Calculated properties

BiSbSeTe2 (Cm, monoclinic), -1.6% uniaxial strain along [100] by r2SCAN+D3(BJ) -> longest Se–neighbour distance in the first coordination sphere 3.265 Å, mean ε_trans 0.329 %
ZrGe3Si2N8 (Pm) by HSE06@PBE -> calculated direct band gap 3.483 eV
Y3In2Ga3 (P-6m2, hexagonal) by PET-OMat-S (machine-learned potential) -> G_VRH 23.14 GPa, VRH-averaged elastic modulus E 59.74 GPa, single-crystal elastic constant C11 68.40 GPa, single-crystal elastic constant C12 34.63 GPa, single-crystal elastic constant C13 32.28 GPa, single-crystal elastic constant C33 97.22 GPa
ordered Zr0.5Ti0.5O2 (Cmmm, orthorhombic), +4.5% shear strain between [100] and [010] by PBEsol (remark: without LO-TO splitting) -> highest Γ-point phonon frequency 782 cm-1; vs experimental value: unstrained Zr0.5Ti0.5O2 (zirconium titanate, Zr/Ti disordered, Pbcn): highest zone-centre phonon = 790 cm⁻¹ (powder, Raman spectroscopy)
ordered MgS0.5Se0.5 (P-4m2, tetragonal), -1% biaxial strain in the (001) plane by HSE06 -> calculated bandgap 3.83 eV
alpha-cristobalite silicon(IV) oxide by PBE -> calculated direct band gap 5.504 eV; vs experimental value: SiO2 (P42/mnm): optical gap = 8.75 eV (single crystal, 290 K, optical absorption threshold)
ordered WSe0.5Te1.5 (P3m1, trigonal), -4.5% uniaxial strain along [1-100], other dimensions held by PBE -> calculated bandgap 0.65 eV
Na2PbTiO4 (I-4m2, tetragonal) by PBE -> reciprocal of the direction-averaged inverse hole effective mass 0.854 m_0
Ag2CuSn (P21/m, monoclinic), +1.2% biaxial strain in the (001) plane by PBE -> average of the two in-plane principal stresses (tension taken as positive) 0.539 GPa
K2CuF4 (Fmmm) by LDA (remark: not the ground state) -> average volume per atom 14.0 Å³ per atom; vs experimental value: K2CuF4 (I4/mmm): volume = 15.64 Å³/atom (diffraction)
AgCuHgI4 (P222, orthorhombic), +0.8% biaxial strain in the (100) plane by PBE -> longest Cu–neighbour distance in the first coordination sphere 2.636 Å, out-of-plane strain normal to (100) -0.957 %
Co4Al3Fe (Im-3m, cubic) by r²SCAN -> magnetic moment per atom 0.63 μB per atom
InGa3Al2P6 (P3m1, trigonal) by SCAN -> electron effective mass m* 0.40 m_0
Hf3SnS8, free-standing 2D crystal by HSEsol -> electron affinity 6.26 eV
FeAlNP (P3m1, trigonal), on the lattice of FeAlNAs by LDA -> DOS within ~0.2 eV of EF 0.799 states/eV per atom, average Fermi velocity 2.482 10⁵ m/s, spin polarization around the Fermi energy -39.98 %, largest atomic spin magnetic moment 3.028 Bohr magnetons
Mg3CdCu2Te6 (Pm, monoclinic) by SevenNet-l3i5 (machine-learned potential) -> lowest optical-branch frequency at the BZ center (negative for an imaginary mode) 24.71 cm-1
SbAlNAs (P3m1, trigonal) by PET-OMat-S (machine-learned potential) -> formation energy from the elements 0.05 eV/atom
cuprite (red copper oxide) by HSE06 -> calculated direct band gap 2.095 eV; vs experimental value: band gap = 2.17 eV (cuprite)
Ti2Nb3VN6 (Cm, monoclinic) by PBE -> unit-cell parameter a 9.737 Å, b 4.314 Å, lattice parameter c 6.093 Å, density 6.970 g cm⁻³, mean distance to the closest neighbouring atom 2.100 Å, conventional unit cell angle β 108.5 deg
ordered W0.5Mo0.5S2 (P-6m2, hexagonal), +1.5% biaxial strain in the (0001) plane by optB88-vdW -> average volume per atom 18.9 Å³ per atom
HfZrTi2W8 (P3m1, trigonal) by PBE -> DOS within ~0.4 eV of EF 0.583 states/eV per atom
rock-salt indium mononitride by PW91 (remark: doubtful: the gap is so narrow that the bands may be crossed or inverted) -> calculated direct band gap 0.866 eV; vs experimental value: InN (P63mc): band gap = 0.7 eV (photoluminescence)
GST-124, free-standing 2D crystal by HSE06@PBE (remark: doubtful) -> E_vac − E_VBM 4.75 eV
Fe9PtNi2 (P4/mmm), at 10 GPa by PBEsol -> ΔV/V0 -9.376 %